First-principles data

PBE gives hexagonal HfWN2 (hafnium tungsten nitride) (P-6m2) a ΔE_f of -0.78 eV atom⁻¹.
LDA predicts that monoclinic Hf2MnAs2 (hafnium manganese arsenide) (Cm) (remark: doubtful: it includes the strain energy of another functional's geometry) has a ΔE_f of -0.70 eV atom⁻¹.
PET-OMat-S (machine-learned potential) gives monoclinic hexaindium heptasulfide (P21/m) a ΔE_f of -0.53 eV atom⁻¹.
SevenNet-l3i5 (machine-learned potential) predicts that monoclinic Mo6C5 (molybdenum carbide) (C2/m) has a ΔE_f of -0.02 eV atom⁻¹.
PET-MAD-S 1.6 (machine-learned potential) predicts that orthorhombic ordered InBr0.5I0.5 (Amm2) has a ΔE_f of -0.75 eV atom⁻¹.
optB86b-vdW gives tetragonal bismuthyl bromide (P4/nmm) (remark: doubtful: it includes the strain energy of another functional's geometry) a ΔE_f of -1.40 eV atom⁻¹. Experiment gives BiOBr (P4/nmm) a formation enthalpy of -297 kJ/mol, or -1.03 eV/atom.
LDA gives orthorhombic HfSnO4 (hafnium tin oxide) (Cmmm) a ΔE_f of -3.00 eV atom⁻¹.
PET-OMat-S (machine-learned potential) gives Ba2SrSi6 (P-3m1) a ΔE_f of -0.34 eV atom⁻¹.
PBEsol gives rhombohedral perovskite lanthanum aluminum oxide a ΔE_f of -3.40 eV atom⁻¹. Measurements on it find a formation enthalpy of -1801.6 kJ/mol (perovskite, 298 K).
PBEsol predicts that orthorhombic Ta2VSi6 (tantalum vanadium silicide) (C222) has a ΔE_f of -0.57 eV atom⁻¹.
MACE-MPA-0 (machine-learned potential) predicts that orthorhombic ordered Mg0.125Cd0.125Zn0.75O (Imm2) has a ΔE_f of -1.63 eV atom⁻¹.
PET-OMat-S+D3(BJ) (machine-learned potential) gives a sheet of GeSSe (P3m1) (1 layer) a ΔE_f of -0.16 eV atom⁻¹.
PBE predicts that trigonal Pb3SeTe2 (P-3m1) has a ΔE_f of -0.45 eV atom⁻¹.
SCAN predicts that monoclinic ordered CsAl0.5Ga0.5S2 (C2) (remark: doubtful: it includes the strain energy of another functional's geometry) has a ΔE_f of -1.42 eV atom⁻¹.
r2SCAN gives a sheet of SnPtS2Se2 (C2/m) (1 layer) (remark: doubtful: it includes the strain energy of another functional's geometry) a ΔE_f of -0.48 eV atom⁻¹.
PBEsol predicts that rhombohedral SrAgCuSi (strontium silver copper silicide) (R3m) (remark: doubtful: it includes the strain energy of another functional's geometry) has a ΔE_f of -0.24 eV atom⁻¹.
LDA predicts that orthorhombic CoNi4Al2Si3 (cobalt nickel aluminum silicide) (Amm2) (remark: doubtful: it includes the strain energy of another functional's geometry) has a ΔE_f of -0.57 eV atom⁻¹.
PBE+D3(BJ) predicts that monoclinic ordered W0.5Mo0.5S1.5Se0.5 (Pm) has a ΔE_f of -0.89 eV atom⁻¹.
PBE gives wurtzite aluminum nitride (P63mc) a ΔE_f of -1.34 eV atom⁻¹. Measurements on it find a formation enthalpy of -318 kJ/mol (hexagonal, 298 K).
LDA gives CrSiTe3 (R-3) (remark: doubtful: it includes the strain energy of another functional's geometry) a ΔE_f of -0.10 eV atom⁻¹.
PET-MAD-S 1.6+D3(BJ) (machine-learned potential) predicts that hexagonal ordered In0.5Ga0.5Se (P63mc) has a ΔE_f of -0.65 eV atom⁻¹.
PBEsol predicts that rutile GeO2 (P42/mnm) has a ΔE_f of -1.79 eV atom⁻¹. When it is measured, the formation enthalpy is -580.1 kJ/mol (298.15 K).
PET-OMat-S (machine-learned potential) gives a nanosheet of monoclinic TiSnSe4 (titanium tin selenide) (P2/m) (1-layer) (remark: doubtful: it includes the strain energy of another functional's geometry) a ΔE_f of -0.67 eV atom⁻¹.
PBEsol predicts that a sheet of ReSSe (P-3m1) (1 layer) (remark: doubtful: it includes the strain energy of another functional's geometry) has a ΔE_f of -0.23 eV atom⁻¹.
r2SCAN gives monoclinic ordered Mg0.5Cd0.5Cl2 (C2/m) (remark: doubtful: it includes the strain energy of another functional's geometry) a ΔE_f of -1.73 eV atom⁻¹.
PBE+D3(BJ) gives monoclinic ordered Hf0.5Zr0.5S1.5Te0.5 (Cm) a ΔE_f of -1.45 eV atom⁻¹.
r2SCAN predicts that zinc-blende Sn0.5Ge0.5 (remark: doubtful: it includes the strain energy of another functional's geometry) has a ΔE_f of 0.03 eV atom⁻¹.
PET-MAD-S 1.6 (machine-learned potential) gives orthorhombic Hf3Nb5C7N (Amm2) a ΔE_f of -0.97 eV atom⁻¹.
revPBE predicts that rhombohedral Li4NCl (R-3m) has a ΔE_f of -0.90 eV atom⁻¹.
PBEsol gives Cd2Hg2Zn4P4Br3Cl (Fmm2) a ΔE_f of -0.39 eV atom⁻¹.
r2SCAN+SOC gives orthorhombic TaWSi4 (tantalum tungsten silicide) (Cmmm) (remark: doubtful: it includes the strain energy of another functional's geometry) a ΔE_f of -0.33 eV atom⁻¹.
LDA predicts that CuGaI2Br2 (C2/m) (remark: doubtful: it includes the strain energy of another functional's geometry) has a ΔE_f of -0.71 eV atom⁻¹.